We ran DFT (LDA) on trigonal BGaN3Sb (P3m1) (remark: doubtful) and found that its electronic DOS in a window of about ±0.4 eV centered on the Fermi energy is 0.295 states/eV per atom. We ran PET-MAD-S 1.6 (machine-learned potential) on Al2AsSb (P3m1) and found that its wavenumber of the lowest-lying optical phonon at the Brillouin zone centre (negative if imaginary) is 64.68 cm^-1. We ran PET-OMAD-S (machine-learned potential) on orthorhombic AsI4Tl (Cmmm) (remark: without LO-TO splitting) and found that its top zone-centre optical mode is 171 cm^-1. We ran DFT-r2SCAN on tetragonal dimolybdenum nitride (+1% isotropic strain within the (001) plane) and found that its electronic DOS in a window of about ±0.2 eV centered on the Fermi energy is 0.650 states/eV per atom, its strain energy per atom is 3.472 meV/atom and its mean biaxial stress (tension positive) is 4.908 GPa. We ran HSE06@PBE on baddeleyite-type NOTa and found that its calculated smallest valence-to-conduction band gap at the same k-point is 3.518 eV. Experimentally, NOTa (P21/c) has a smallest direct gap of 2.67 eV (powder, optical). We ran LDA+SOC on a sheet of TaMoSeTe3 (+2% uniaxial strain in its plane, at right angles to a shortest lattice vector) and found that its electronic DOS in a window of about ±0.2 eV centered on the Fermi energy is 0.725 states/eV per atom. When rhombohedral CdSe2Sn (R3m) is calculated with DFT-PBE, the calculated smallest valence-to-conduction band gap at the same k-point is 1.238 eV. When trigonal In3N2Sb (P3m1) is calculated with PBE+D2 (remark: doubtful: it includes the strain energy of another functional's geometry), the formation energy per atom is 0.13 eV/atom. We ran MACE-MPA-0 (machine-learned potential) on Pt3NiAl4 (R3) (-2.4% biaxial strain in the (0001) plane) and found that its volume is 13.9 Å³/atom. We ran DFT-PBEsol on orthorhombic CoPt2Si6 (Immm) and found that its formation energy per atom is -0.56 eV/atom. We ran DFT-r2SCAN on monoclinic LaO8ScTa2 (P2) and found that its mass density is 7.256 g/cc, its ⟨dNN⟩ is 1.980 Å, its lattice constant a is 5.109 Å, its unit cell dimension b is 5.722 Å, its lattice parameter c is 5.290 Å and its interaxial angle β in the conventional cell is 94.32 °. We ran DFT-PBE on monoclinic Hf5O2P5 (C2/m) and found that its electronic DOS in a window of about ±0.4 eV centered on the Fermi energy is 0.202 states/eV per atom. We ran r2SCAN+D3(BJ) on hexagonal germanium carbide (P63/mmc) (at a pressure of 0.5 GPa) and found that its lattice constant a is 3.209 Å, its lattice parameter c is 7.136 Å, its mass density is 4.417 g/cc, its ⟨dNN⟩ is 1.853 Å, its shortest Ge–neighbor distance in the first coordination shell is 1.853 Å and its longest Ge–neighbour distance in the first coordination sphere is 1.853 Å. We ran DFT-PBEsol on 4H-SiC (P63mc) (+1% biaxial strain in the (11-20) plane) (remark: without LO-TO splitting) and found that its top zone-centre optical mode is 885 cm^-1. Experiment gives unstrained SiC (3-layer polytype, F-43m) a highest zone-centre phonon of 795 cm⁻¹ (Raman). When ZrTiO4 (I-4m2) is calculated with CHGNet 0.3.0 (machine-learned potential), the volume is 13.3 Å³/atom. When monoclinic P2PtSe6Sn (C2) (uniaxial strain ∥ [001]: +1%, transverse dimensions constant) is calculated with DFT-PBE, the electron effective mass is 0.55 m_0. When HfTaC2 (R-3m) is calculated with DFT-PBE, the volume is 11.9 Å³/atom. We ran DFT-r2SCAN on Ga3AsP2O12 (C2) (+1.6% biaxial strain in the (001) plane, other dimensions held) (remark: doubtful) and found that its hole effective mass (harmonic mean over directions) is 3.785 m_0. When hexagonal MoSSe (P-6m2) is calculated with optB86b-vdW (remark: doubtful: it includes the strain energy of another functional's geometry), the formation energy per atom is -0.86 eV/atom. When tetragonal NiPbSn (I41/acd) is calculated with DFT-PBE, the largest local magnetic moment (spin contribution) is 0.000 Bohr magnetons. When tetragonal GaN2Sc (P-4m2) is calculated with DFT-PBEsol, the volume is 12.8 Å³/atom. We ran HSE06@PBE on wurtzite magnesium monoxide (P63mc) (+2% isotropic strain within the (10-10) plane) and found that its calculated E_gap is 4.93 eV. Experiment gives unstrained MgO (magnesia, Fm-3m) a band gap of 7.8 eV. When rock-salt niobium(III) nitride is calculated with PBE+SOC, the K0 is 308 GPa. Measurements on it find a bulk modulus of 348 GPa. When beta-Ga2O3 (C2/m) is calculated with PET-OMat-S+D3(BJ) (machine-learned potential), the wavenumber of the lowest-lying optical phonon at the Brillouin zone centre (negative if imaginary) is 109.0 cm^-1.